{"compound": "Al7As2Sb5", "space_group": "R3m", "system": "-1% uniaxial strain along [11-20]", "method": "GGA-PBEsol", "volume [Å^3/atom]": 27}
{"compound": "C15 Co2Ti", "space_group": "#227", "system": "+3% (110) biaxial strain", "method": "LDA", "volume [Å^3/atom]": 12, "lab value": "unstrained Co2Ti (Fd-3m): volume = 12.55 Å³/atom (diffraction)"}
{"compound": "YMgLaAg", "space_group": "F-43m", "method": "r²SCAN", "volume [Å^3/atom]": 28}
{"compound": "BaVF6", "space_group": "R-3m", "method": "PBEsol+U", "maximum atom-resolved spin moment [μB]": 0.846}
{"compound": "AgAlSe2", "space_group": "P-4m2", "method": "WC", "theoretical min. direct gap [eV]": 0.666, "lab value": "AgAlSe2 (chalcopyrite, I-42d): band gap = 2.55 eV"}
{"compound": "Ag2MgSiS4", "space_group": "#121", "system": "under an applied pressure of 1 GPa", "method": "SCAN+rVV10", "volume [Å^3/atom]": 21}
{"compound": "TiBaN2", "space_group": "#122", "method": "GGA-PBEsol", "static k value": 22}
{"compound": "LaTaO4", "space_group": "Cmc21", "system": "+2% uniaxial strain along [010], other dimensions held", "method": "GGA-PBEsol", "static k value": 48, "lab value": "unstrained LaTaO4 (monoclinic P21/c): static permittivity = 21.2 (ceramic, 300 K, infrared reflectivity fit)"}